| formula | symmetry | system | method | result | experiment |
|---|---|---|---|---|---|
| magnesium metaphosphate | P3̄1m | - | GGA-PBEsol | static dielectric constant 9 | - |
| LiAg₈ | P3̄m1 | same cell size and shape as Ag₈Cu | vdW-DF-cx | density of states within about 0.2 eV of the Fermi level 0.273 states/eV per atom | - |
| ordered Cd₀.₇₅Zn₀.₂₅S | P4̄3m | - | HSE | theoretical smallest direct gap 2.420 eV; hole mass (harmonic mean over directions) 0.394 m_e | - |
| CoPd₃ | P6₃/mmc | - | r²SCAN | density of states within about 0.2 eV of the Fermi level 1.068 states/eV per atom; spin polarisation near the Fermi level -75.78 %; largest spin moment on one atom 2.314 μB | CoPd3 (alloy, Fm-3m): ordered moment = 2 μB (for Co, neutron diffuse scattering) |
| Zn₂Au₂Ba₃P₄ | P3̄m1 | external pressure of 4 GPa | HSE | density of states within about 0.4 eV of the Fermi level 0.096 states/eV per atom | - |
| BeCu2GeS4 | Ama2 | - | r²SCAN | electron effective mass 0.40 m_e | - |
| ordered MgS₀.₂₅Se₀.₇₅ | Amm2 | (001) in-plane biaxial strain of +1.2% | HSE | theoretical band gap 3.6 eV | - |
| GaReMoC | P3̄m1 | same cell size and shape as MoMnGaC | PET-OMat-S (machine-learned potential) | shear modulus (Hill average) 90.40 GPa; Young's modulus (Hill average) 244.2 GPa; elastic constant C11 334.9 GPa; elastic constant C12 193.4 GPa; elastic constant C13 264.6 GPa; elastic constant C33 421.2 GPa | - |
| PdCdIn4 | P4/mmm | - | r²SCAN | density of states within about 0.2 eV of the Fermi level 0.341 states/eV per atom | - |
| HfRuBr6 | P-31m | - | r2SCAN+rVV10 | shear modulus (Hill average) 9.88 GPa; Young's modulus (Hill average) 24.65 GPa; elastic constant C11 24.97 GPa; elastic constant C12 6.27 GPa; elastic constant C13 7.57 GPa | - |
| foordite tin niobate | - | uniaxial strain ε = -1.2% along [100] | GGA-PBEsol | volume 13 Å³/atom | unstrained SnNb2O6 (C2/c): volume = 12.87 Å³/atom (diffraction) |
| Hf₃Sb₄ | I4/mmm | - | LAK | density of states within about 0.2 eV of the Fermi level 0.466 states/eV per atom | - |
| Ca₂OSe | P4/nmm | - | r²SCAN | theoretical band gap 2.9 eV | - |
| AgRh₇ | Fm3̄m | - | GGA-PBEsol | volume 14 Å³/atom | - |
| Zr4HfMoN6 | C2/m | - | r²SCAN | elastic Debye temperature 432.4 K | - |
| BiSbSe₂Te | P3m1 | same cell size and shape as InSbSe₂Te | r2SCAN+D3(BJ) | elastic constant C33 79.54 GPa; elastic constant C44 19.74 GPa; Poisson's ratio (Hill average) 0.319 | - |